First-principles data

formula  symmetry  system  experimental value  functional  computed band gap [eV]
monoclinic silicon dioxide  P2_1  sheared by +4.5% between the [100] and [010] axes  unstrained SiO2 (phase not stated): band gap = 9.0 eV (300 K)  HSE  7.37
monoclinic gallium antimonate  C2/m  -  -  evGW@r2SCAN  4.39
hexagonal Hf3C2Sb  P6_3/mmc  (0001)-plane biaxial strain: -0.75%  -  GGA-PBEsol  0.00
CH6BF4N3  R3m  at 2 GPa  CH6BF4N3 (R3m) at ambient pressure: optical gap = 6.42 eV (UV transmission cut-off edge)  GAM  5.68
tetragonal Ga6AuLa  P4/mmm  (001)-plane biaxial strain: +3%  -  GGA-PBEsol  0.00
trigonal Mo2ZrS8  P-3m1  -  -  DD-RSH-CAM  0.99
rhombohedral Zn2Pb2SSe3  R3m  -  -  optB88-vdW  0.50
monoclinic Zn3Cd2MgTe6  Cm  -  -  evGW0@r2SCAN  2.18
alpha-cadmium diphosphide  -  pressure: 1 GPa  CdP2 (phase not stated) at ambient pressure: band gap = 2.02 eV  HSE  2.14
monoclinic OsKRbO2F4  Cm  pressure: 16 GPa  -  HSE  3.16
tetragonal MnPdRhFe  I-4m2  -  -  PBEsol+SOC  0.00
Al5PAs3Sb  Imm2  -  -  HSE  1.72
trigonal CrMgRbI6  P312  -  -  M08-HX  4.21
monoclinic CdCu2SiS2Se2  C2  sheared by +1.5% between the [100] and [010] axes  -  HSE  1.88
trüstedtite (trinickel tetraselenide)  -  (001)-plane biaxial strain: +1.5%  unstrained Ni3Se4 (C2/m): band gap = 0 eV (metallic, no gap)  OFR2  0.00
Sr2YTaO6  P21/c  at 8 GPa  Sr2YTaO6 (P21/c) at ambient pressure: band gap = 4.7 eV (powder, diffuse reflectance)  r²SCAN  4.50